crystal & space group & functional & result & observed \\
\hline
BeLiBr$_3$ & #15 & r2SCAN meta-GGA & ε$_∞$ 3.31 & - \\
BGGS (BaGa$_2$GeS$_6$) & #1 & r2SCAN meta-GGA & ε$_∞$ 5.42 & - \\
PtCs$_2$P$_2$ & #63 & r2SCAN meta-GGA & ε$_∞$ 6.84 & - \\
KBaIrH6 & F-43m & r2SCAN meta-GGA & ε$_∞$ 3.33; minimum optical phonon frequency at q = 0 104 cm⁻¹; maximum zone-center phonon frequency with LO-TO splitting 2022 cm⁻¹ & - \\
perovskite terbium scandate & - & r2SCAN meta-GGA & ε$_∞$ 4.39; frequency of the lowest-lying optical mode 82 cm⁻¹; maximum zone-center phonon frequency with LO-TO splitting 694 cm⁻¹; highest principal index of refraction 2.12; max. principal BEC of Sc 4.16 e & electronic permittivity 4.2 (single crystal, oscillator fit of polarized infrared reflectivity) \\
bismuth telluride iodide (BiTeI) & #216 & r2SCAN meta-GGA & ε$_∞$ 8.53 & BiTeI (P3m1): electronic permittivity 19 (in the basal plane) \\
InOCl & Pmmn & r2SCAN meta-GGA & ε$_∞$ 3.45 & - \\
PtMgO$_3$ & #161 & r2SCAN meta-GGA & ε$_∞$ 8.15; minimum optical phonon frequency at q = 0 196 cm⁻¹; maximum zone-center phonon frequency with LO-TO splitting 679 cm⁻¹; average polar-mode frequency ⟨ω⟩ 461 cm⁻¹ & - \\
BiBO (BiB$_3$O$_6$) & #5 & r2SCAN meta-GGA & ε$_∞$ 3.85 & electronic permittivity 2.9 (monoclinic, single crystal, along b, 300 K, polarized IR reflectivity) \\
RbGeBrCl$_2$ & #33 & r2SCAN meta-GGA & ε$_∞$ 3.14; minimum optical phonon frequency at q = 0 20 cm⁻¹; maximum zone-center phonon frequency with LO-TO splitting 303 cm⁻¹ & - \\
Cs2TlVO4 & Imm2 & r2SCAN meta-GGA & ε$_∞$ 3.52; minimum optical phonon frequency at q = 0 -28 cm⁻¹; maximum zone-center phonon frequency with LO-TO splitting 881 cm⁻¹ & - \\
Be$_2$LiKF$_6$ & #134 & r2SCAN meta-GGA & ε$_∞$ 1.49 & - \\
Ti$_3$Sc$_2$Ca$_3$O$_{12}$ & #1 & r2SCAN meta-GGA & ε$_∞$ 5.09; minimum optical phonon frequency at q = 0 109 cm⁻¹; maximum zone-center phonon frequency with LO-TO splitting 787 cm⁻¹ & - \\
Li$_4$NCl & #166 & r2SCAN meta-GGA & ε$_∞$ 3.68; frequency of the lowest-lying optical mode 138 cm⁻¹; maximum zone-center phonon frequency with LO-TO splitting 704 cm⁻¹; frequency ω for in-phase motion of lithium and its periodic copies 409 cm⁻¹ & - \\
K2CuSb & Cmcm & r2SCAN meta-GGA & ε$_∞$ 6.26 & - \\
cesium tetrafluoroaluminate (CsAlF$_4$) & #189 & r2SCAN meta-GGA & ε$_∞$ 2.08; minimum optical phonon frequency at q = 0 51 cm⁻¹; maximum zone-center phonon frequency with LO-TO splitting 730 cm⁻¹; average polar-mode frequency ⟨ω⟩ 100 cm⁻¹ & - \\